First-principles data

Within r2SCAN, Zr2TaRu6Al3 in Cmmm (on the lattice of Zr2TaRu6In3) is found to have a mean distance to the nearest neighbour of 2.738 Å and a mean distance from the Al site to its first shell of neighbours of 2.905 Å. intermetallic NbNi4 in I4/m, No. 87 was studied in PBEsol, where its bulk modulus equals 231 GPa. Pt4Sn3SiS4 in P1 was studied in LAK (remark: doubtful: it includes the strain energy of another functional's geometry), where its energy of mixing from PtSiS and PtSnS in the Pca21 structure equals 29.52 meV/atom. Co10SiGe in C2/m, No. 12 was studied in HSE06, where its density of states within about 0.4 eV of the Fermi level equals 0.205 states/eV per atom, its spin polarisation near the Fermi level equals 24.22 % and its largest spin moment on one atom equals 2.065 μB. Au3TaSe4 in P-43m was studied in r2SCAN, where its volume equals 28.1 Å³/atom. Sr3CaN2Br2 in R-3m was studied in r2SCAN, where its density equals 4.360 g/cm³, its mean distance to the nearest neighbour equals 2.748 Å, its lattice constant a equals 8.058 Å, its lattice constant c equals 19.94 Å and its mean distance from the Br site to its 6 nearest neighbours equals 3.115 Å. Within r2SCAN, Y6NbO12 (yttrium niobium oxide) in R-3, No. 148 (remark: without LO-TO splitting) is found to have a highest zone-center phonon of 734 cm-1. intermetallic HfZn3 in Pm-3m, No. 221 was studied in HSE06, where its density of states within about 0.2 eV of the Fermi level equals 0.510 states/eV per atom, its mean Fermi velocity equals 5.803 10⁵ m/s, its shear modulus (Hill average) equals 34.31 GPa, its Young's modulus (Hill average) equals 92.52 GPa, its elastic constant C11 equals 112.4 GPa and its elastic constant C12 equals 96.45 GPa. Within PBEsol, Ba3SrO8 (barium strontium oxide) in Immm, No. 71 (remark: doubtful: the cell and its end members may not have kept one structure) is found to have an energy of mixing from BaO2 and SrO2 in the I4/mmm structure of 12.01 meV/atom. intermetallic LiZrPdIn in F-43m, No. 216 was studied in WC, where its hole mass (harmonic mean over directions) equals 0.680 m_e. Heusler ZrPd2Al in Fm-3m, No. 225 (+1% biaxial strain in the (001) plane) was studied in SCAN, where its volume equals 16.4 Å³/atom. TiIrCoAl in F-43m (at 4 GPa) was studied in r2SCAN (remark: without LO-TO splitting), where its highest zone-center phonon equals 340 cm-1. Within r2SCAN+rVV10, TiWS2Te2 in P-6m2, No. 187 (-2% uniaxial strain along [11-20]) is found to have a largest spin moment on one atom of 0.101 μB, an energy relative to the unstrained cell of 3.225 meV/atom and a uniaxial stress, positive in tension of -2.449 GPa. Hf2NbCN2 in I4/mmm, No. 139 was studied in PBEsol, where its elastic constant C33 equals 564.6 GPa, its elastic constant C44 equals 133.7 GPa, its Drude plasma energy (mean over directions) equals 6.870 eV, its Drude plasma energy (in the basal plane) equals 8.063 eV, its Drude plasma energy (along c) equals 3.400 eV and its resistivity times mean free path, ρλ (mean over directions) equals 9.118 10⁻¹⁶ Ω m². Within PBEsol, GaAl2PAs2 in I-4m2, No. 119 is found to have a transverse speed of sound in a polycrystal of 3.339 km/s and an elastic Debye temperature of 394.5 K. Within LDA, Hg2Zn3Se4Te in R3m, No. 160 (-0.5% biaxial strain in the (0001) plane) is found to have a calculated band gap of 0.00 eV. ZrNbC2 (zirconium niobium carbide) in R3m, No. 160 was studied in r2SCAN, where its density of states within about 0.2 eV of the Fermi level equals 0.517 states/eV per atom and its mean Fermi velocity equals 2.984 10⁵ m/s. CuIrGa2 in Fm-3m was studied in PBEsol, where its formation energy equals -0.21 eV/atom. Within TPSS, intermetallic Ti3Nb3W2Al4 in I4/mmm, No. 139 is found to have a volume of 16.3 Å³/atom. Within HSE06, MgS (magnesium sulfide) in P42/mnm, No. 136 is found to have a lowest optical phonon at the zone centre (negative if imaginary) of 49.56 cm⁻¹. GaGeTe in C2/m was studied in LDA (remark: doubtful: differences from other cells or methods may come from unequal k-meshes, smearings or other settings), where its lowest optical phonon at the zone centre (negative if imaginary) equals 40.17 cm⁻¹. LaY3Pd4O10 (lanthanum yttrium palladium oxide) in Pm, No. 6 (-1.2% biaxial strain in the (001) plane) was studied in PBEsol (remark: without LO-TO splitting), where its highest zone-center phonon equals 618 cm-1. PbCd4SeTe4 in R3m was studied in HSE06, where its calculated smallest direct gap equals 1.220 eV. Within HSE06, Ti2Nb2N3 (titanium niobium nitride) in I4/mmm, No. 139 is found to have a volume of 11.1 Å³/atom. intermetallic TiMoPd in P4/nmm, No. 129 was studied in PET-OMAD-S (machine-learned potential), where its formation energy equals -0.43 eV/atom. Within r2SCAN, La2Ag3Si (lanthanum silver silicide) in Pmm2, No. 25 (remark: doubtful: it relaxed to a cell whose proportions differ from the given one's by over 8%) is found to have a formation energy of -0.41 eV/atom. NaInGa2S4 in I4/m was studied in r2SCAN, where its formation energy equals -0.83 eV/atom. Ti2Sn in I4/mmm was studied in HSE06, where its volume equals 18.0 Å³/atom. In experiments on Ti2Sn (P63/mmc), the volume is 17.81 Å³/atom (diffraction). Within r2SCAN, BaV2F6 (barium vanadium fluoride) in P-31m, No. 162 (remark: not the ground state) is found to have a magnetic moment of 0.67 μB/atom. Within rev-vdW-DF2, intermetallic Ni2CuAl in I4/mmm, No. 139 (+1% biaxial strain in the (001) plane, other dimensions held) is found to have a calculated band gap of 0.00 eV. BeHgSi2P4 in I-4 was studied in TASK, where its electron effective mass equals 0.34 m_e. Within HSE06, ScSbSe in P4/nmm, No. 129 is found to have a density of states within about 0.2 eV of the Fermi level of 0.341 states/eV per atom, a shear modulus (Hill average) of 45.27 GPa, a Young's modulus (Hill average) of 108.8 GPa, an elastic constant C11 of 146.4 GPa, an elastic constant C12 of 41.87 GPa and an elastic constant C13 of 15.21 GPa.